Calculated properties

Mo4W2C3Si3 (P321, trigonal)
functional: SCAN
remark: doubtful: it includes the strain energy of another functional's geometry
heat of formation: 0.0 eV/atom

Sc2InN3 (P-3m1, trigonal), zinc substituting for indium (Zn_{In}), in-plane biaxial strain of +3%, (0001) orientation (pseudocubic {111}), 1-in-4 substitution
functional: DFT-LDA
remark: doubtful: the moment doesn't fit the electron count, so bands are partly filled on this k-mesh
net μ_spin per cell: 0.517 μ_B
maximum atom-resolved spin moment: 0.047 μ_B

sodium niobium oxide (R3c, rhombohedral)
functional: HSE06@PBE
theoretical E_g (direct): 4.701 eV
lab value: NaNbO3 (Pbcm): smallest direct gap = 4.45 eV (295 K, spectroscopic ellipsometry)

Zr2Sn2S3Se5 (P1, triclinic), bromine substituting for selenium (Br_{Se}) (site 4 of 5), 1 out of 10
functional: DFT-LDA
theoretical energy of the lowest unoccupied state relative to the highest occupied state: 0.000 eV

(11-20)-oriented CuPt-ordered GaAlAs2 surface (R3m, rhombohedral), film 4.1 angstroms in thickness
functional: PBE+D3(BJ)
remark: doubtful: it includes the strain energy of another functional's geometry
surface energy γ: 0.7 J m-2

Sn3SiGe4 (P-43m, cubic)
functional: GFN1-xTB (tight binding)
volume: 27 Å^3/atom

CoPtSi4 (R-3m, rhombohedral), neutral platinum self-interstitial (Pt_{i}), cell size N_atoms = 24
functional: DFT (PBEsol)
maximum host-atom displacement: 0.169 Å

(11-20)-oriented CuNbO3 surface (R-3c, rhombohedral), film 5.1 angstroms in thickness
functional: AM05
electron affinity (EA): 3.9 eV

smithsonite (zinc carbonate) (R-3c, rhombohedral), neutral zinc vacancy defect (Vac_{Zn}), 40-atom cell, chemical potentials of the pure elements
functional: DFT-LDA
remark: doubtful: it includes the strain energy of another functional's geometry
ΔE_f: 5.7 eV

ZnFeNiO4 (Imma, orthorhombic)
functional: DFT (PBE)
cell parameter a: 5.804 Å
b-axis length: 5.826 Å
cell parameter along the c axis: 8.361 Å

GeSiC2 (P-4m2), neutral C vacancy, 32-atom cell
functional: HSE06 hybrid DFT
remark: doubtful: the moment doesn't fit the electron count, so bands are partly filled on this k-mesh
theoretical width of the largest electronic gap close to E_F: 1.326 eV
theoretical energy of the lowest unoccupied state relative to the highest occupied state: 0.000 eV
net μ_spin per cell: 1.246 μ_B
maximum atom-resolved spin moment: 0.114 μ_B

(11-20)-oriented ScZnAlO4 surface (R3m, rhombohedral), film 4.9 angstroms in thickness
functional: DFT (PBE)
remark: doubtful: it includes the strain energy of another functional's geometry
surface energy γ: 0.6 J m-2

CaPbB4C4 (I422)
functional: DFT (PBE)
cell parameter a: 5.381 Å
cell parameter along the c axis: 8.089 Å
density ρ: 4.801 g/cm³
average nearest-neighbor distance: 1.805 Å
closest atom–atom distance: 1.540 Å

Fe2Co3Al (P4/mmm)
functional: DFT-LDA
net magnetization: 1.6 μ_B/atom

Cu2Al3 (P-3m1), (10-10) surface, 10.8 Å film
functional: DFT (PBEsol)
density of states N(E) averaged over approximately E_F ± 0.2 eV: 0.363 states/eV per atom

(110)-oriented zincblende mercuric sulfide surface, film 4.2 angstroms in thickness
functional: DFT (PBEsol)
electron affinity (EA): 4.3 eV